Calculated properties

- Lu₇ZrNiCuGe₆ (space group No. 2): r2SCAN average volume per atom 20 A^3/atom
- NiMn₃O₈·4H₂O (space group No. 2): r²SCAN+rVV10 average volume per atom 10 A^3/atom
- Mg₄Nb₂O₉ (space group No. 165): r2SCAN average volume per atom 11 A^3/atom [experimental value: volume = 10.79 Å³/atom (diffraction)]
- MgHg₂Te₃ (space group No. 156): r²SCAN+rVV10 average volume per atom 34 A^3/atom
- Na₃SbO (space group No. 2): r2SCAN average volume per atom 23 A^3/atom
- MgW₄O₁₂ (space group No. 1): r²SCAN+U average volume per atom 12 A^3/atom
- KBaCu4S4 (space group Cmmm): r2SCAN average volume per atom 19 A^3/atom
- BaLuHO₂ (space group No. 74): HSEsol average volume per atom 15 A^3/atom
- BaFeSi3O9 (space group Ama2): r²SCAN+U average volume per atom 13 A^3/atom
- Cs₂K₂Ba₅O₇ (space group No. 164): r²SCAN+rVV10 average volume per atom 23 A^3/atom
- SrCu₂Ge₂ (space group No. 139): r2SCAN average volume per atom 18 A^3/atom
- BaCuAl3N4 (space group P-1): HSE06 average volume per atom 12 A^3/atom
- Ba₄Mg₃AsO (space group No. 140): r²SCAN+rVV10 average volume per atom 34 A^3/atom
- Ca₂₃ThHfW₇O₄₈ (space group No. 2): r²SCANh average volume per atom 13 A^3/atom
- Ta₄Pd₂C₃ (space group No. 164): r2SCAN average volume per atom 13 A^3/atom
- Ni₆Zn₅Sb₂ (space group No. 166): r2SCAN average volume per atom 15 A^3/atom
- HfZr₂V₂MnGe₃ (space group No. 59): r2SCAN average volume per atom 17 A^3/atom
- CsSc₄Se₆ (space group No. 10): PBEsol average volume per atom 27 A^3/atom
- ZrAl (space group R-3m): r2SCAN average volume per atom 19 A^3/atom
- Bi₁₂AuTa₃O₂₈ (space group No. 1): HSE06 average volume per atom 15 A^3/atom
- AgHg₂InS₄ (space group No. 8): r²SCAN+rVV10 average volume per atom 25 A^3/atom
- Be₆Ga₈AlSi₆B₃N₂₄ (space group No. 1): HSE06 average volume per atom 9 A^3/atom
- Ta₃WS₈ (space group No. 28): r²SCAN+rVV10 average volume per atom 19 A^3/atom
- V₂CS₂ (space group No. 65), no spin: r2SCAN average volume per atom 15 A^3/atom